| compound | symmetry | case | functional | atomic volume [Å³ per atom] | experiment |
|---|---|---|---|---|---|
| high quartz (SiO<sub>2</sub>) | - | +0.8% isotropic strain within the (0001) plane | PBEsol | 13.9 | unstrained SiO2 (P6222): volume = 13.23 Å³/atom (diffraction) |
| alpha-Zr | P6<sub>3</sub>/mmc, No. 194 | - | PBE | 23.4 | volume = 23.28 Å³/atom (diffraction) |
| willemite-II Si<sub>3</sub>N<sub>4</sub> | I-43d, No. 220 | - | PET-OMAD-S (machine-learned potential) | 9.6 | Si3N4 (P63/m): volume = 10.39 Å³/atom (150 K, diffraction) |
| hexagonal WSSe | P-6m2, No. 187 | - | optB88-vdW | 19.9 | - |
| Cd2Mg2ZnTe5 | R3m | - | PBEsol | 32.6 | - |
| rhombohedral CaPbF<sub>4</sub> | R-3m, No. 166 | - | PBE | 16.0 | - |
| monoclinic YGaAl<sub>2</sub>N<sub>4</sub> | Cm, No. 8 | - | LDA | 12.2 | - |
| cubic ordered Mg<sub>0.75</sub>Cd<sub>0.25</sub>O | Pm-3m, No. 221 | - | LDA | 10.2 | - |
| γ-TiH | P4<sub>2</sub>/mmc, No. 131 | -1.2% isotropic strain within the (001) plane | MACE-MPA-0 (machine-learned potential) | 9.9 | - |
| orthorhombic TeSeMoO<sub>9</sub> | Amm2, No. 38 | - | PBE | 13.4 | - |
| rhombohedral In | R-3m, No. 166 | - | PBE+D3 | 27.1 | In (I4/mmm): volume = 26.02 Å³/atom (diffraction) |
| cubic WNi<sub>2</sub>Al | Fm-3m, No. 225 | P = 12 GPa | PET-OMAD-S (machine-learned potential) | 11.9 | - |
| wurtzite LiF | - | -2% isotropic strain within the (0001) plane | PBEsol | 9.8 | unstrained LiF (Fm-3m): volume = 8.17 Å³/atom (diffraction) |
| trigonal YAl<sub>2</sub>N<sub>3</sub> | P-3m1, No. 164 | - | LDA | 12.2 | - |
| hexagonal MoReTe<sub>4</sub> | P-6m2, No. 187 | - | rev-vdW-DF2 | 25.5 | - |
| rhombohedral Pt<sub>3</sub>TeO<sub>6</sub> | R3, No. 146 | - | PET-OMat-S (machine-learned potential) | 13.6 | - |
| orthorhombic Ag<sub>2</sub>NiSn | Pmm2, No. 25 | - | PBE | 17.3 | - |
| MgLi2 | Fd-3m | +1% biaxial strain in the (001) plane | PBEsol | 20.0 | - |
| trigonal YLuAl₂O₆ | P3̄m1 | under biaxial strain of +1% in the (101̄0) plane | PBEsol | 11.6 | - |
| trigonal Ti<sub>2</sub>HfCN<sub>2</sub> | P3m1, No. 156 | - | PBEsol | 10.3 | - |
| tetragonal SnZnTe<sub>2</sub> | I4/mcm, No. 140 | - | RPBE | 30.1 | - |
| cubic Cs<sub>2</sub>GeI<sub>6</sub> | Fm-3m, No. 225 | - | PBE | 42.2 | - |
| monoclinic Fe<sub>2</sub>Ni<sub>5</sub> | C2/m, No. 12 | +3% isotropic strain within the (001) plane | SevenNet-l3i5 (machine-learned potential) | 11.2 | - |
| cubic RhGe | Pm-3m, No. 221 | - | LDA | 13.7 | RhGe (Pnma): volume = 15.01 Å³/atom (diffraction) |